With PBE, we obtain for MnMoP2 (P-3m1) (on the lattice of CrMnP2) a net spin moment of 0.3 μB per atom.
Calculations on ordered Ga0.5Al0.5As0.5P0.5 (Pm) with optB88-vdW yield a conduction-band effective mass of 0.31 m0.
With PBEsol, we obtain for Heusler SnNi2Mn (Fm-3m) a net spin moment of 1.0 μB per atom. When it is measured, the saturation moment per atom is 0.97 μB (low-temperature magnetization).
Calculations on Si2SnGeO8 (Cmm2) with LDA yield a theoretical minimum vertical band gap of 2.367 eV.